Computed values

We ran r²SCAN on LiAuH2S2 in Pm (at 9 GPa) and found that its directionally averaged hole effective mass (harmonic mean) is 0.326 m_e. We ran r²SCAN on defect chalcopyrite HgGa2Se4 (+3% uniaxial deformation along [001], cell otherwise fixed) and found that its directionally averaged hole effective mass (harmonic mean) is 0.304 m_e, its E_strain is 3.709 meV atom⁻¹ and its uniaxial tensile stress (negative in compression) is 1.622 GPa. We ran PBEsol on YIr2In in P6_3/mmc (uniaxial [1-100] strain of +4.5%) (remark: doubtful: the average over energy may be far from the value at the Fermi level itself, and can even change the other way) and found that its density of electronic states g(E) within roughly 0.2 eV on either side of the Fermi level is 1.106 states/eV per atom. We ran vdW-DF-cx on SiHBr3 in P6_3 (under an applied pressure of 4 GPa) and found that its lowest ω_opt(Γ) (< 0 if imaginary) is 63.16 1/cm. When Sr2AuHg3 in Imm2 is calculated with WC, the V/N is 25.8 Å^3/atom. We ran PET-OMat-S (machine-learned potential) on SrFeAl2 in P2_1/m and found that its V/N is 21.4 Å^3/atom. We ran LDA on Zn4SSe2Te in Pmm2 (at 2 GPa) and found that its V/N is 21.3 Å^3/atom. We ran WC on AgCuSn in I4/mmm and found that its calculated VBM–CBM gap is 0.00 eV. We ran PET-OMAD-S (machine-learned potential) on rhombohedral KNbO3 (biaxial ε∥ = -3%, (11-20) plane) and found that its E_strain is 20.09 meV atom⁻¹ and its mean in-plane stress σ∥ (positive = tensile) is -9.364 GPa. We ran PBEsol on CsMg2Cd2As3 in P4mm and found that its calculated VBM–CBM gap is 0.92 eV. We ran r²SCAN on Ag3NbS3Te in R3m and found that its electron band mass is 1.30 m_e. We ran MACE-MPA-0 (machine-learned potential) on BaZrN2 in R-3m (+1.6% biaxial strain in the (10-10) plane) and found that its V/N is 16.5 Å^3/atom. When 6R-TaSe2 in R3m (+1% biaxial strain in the (0001) plane, other dimensions held) is calculated with LDA, the density of electronic states g(E) within roughly 0.2 eV on either side of the Fermi level is 0.656 states/eV per atom. We ran RPA@r2SCAN on TiRhAgSn in F-43m and found that its ΔHf is -0.38 eV/atom. We ran HSE06 on Li2MnCl4 in I-42m (spins up-up-down) and found that its calculated VBM–CBM gap is 5.90 eV. When Mn3Ir4Ga in Pmmm (biaxial ε∥ = -2.4%, (001) plane) is calculated with HSE06, the density of electronic states g(E) within roughly 0.2 eV on either side of the Fermi level is 0.400 states/eV per atom, the spin polarisation in the vicinity of the Fermi level is 40.25 % and the largest on-site spin moment is 3.875 Bohr magnetons. We ran r2SCAN+rVV10 on MoTiGaC in P-3m1 and found that its V/N is 13.3 Å^3/atom. When Cu2SO3 in P2_1/c (biaxial ε∥ = +0.8%, (010) plane) is calculated with PBEsol, the strong-absorption edge at α = 10 × 10⁴ cm⁻¹ is 2.282 eV, the power reflection coefficient at 589 nm is 23.95 %, the refractive index n (λ = 589 nm) is 2.874, the Im(ñ) at 589 nm is 0.330, the refractive index n (λ = 193 nm) is 1.861 and the Im(ñ) at 193 nm is 0.856. When BaRu2Ge2 in Fddd (under an applied pressure of 1.5 GPa) is calculated with BEEF-vdW, the V/N is 21.8 Å^3/atom. When unstrained Hg3Bi2S2Cl8 (C2/m) is measured, the band gap is 3.26 eV (optical measurement). When Hg3Bi2S2Cl8 in C2/m (biaxial ε∥ = +1.6%, (100) plane) is calculated with HSE06@PBE, the calculated VBM–CBM gap is 3.96 eV. When Mn2Co2Nb2O9 in P1 is calculated with PBE+U, the magnetization M is 0.00 μ_B/atom. We ran AM05 on ordered WSi1.5Ge0.5 in Amm2 and found that its ΔHf is -0.37 eV/atom. As measured, unstrained NaZnSb (P4/nmm) has a volume of 24.61 Å³/atom (diffraction). We ran MACE-MPA-0 (machine-learned potential) on NaZnSb in P4/nmm (+3% biaxial strain in the (001) plane) and found that its V/N is 26.3 Å^3/atom. When VHfTaS6 in R3 is calculated with SevenNet-l3i5 (machine-learned potential) (remark: doubtful: it includes the strain energy of another functional's geometry), the ΔHf is -1.13 eV/atom.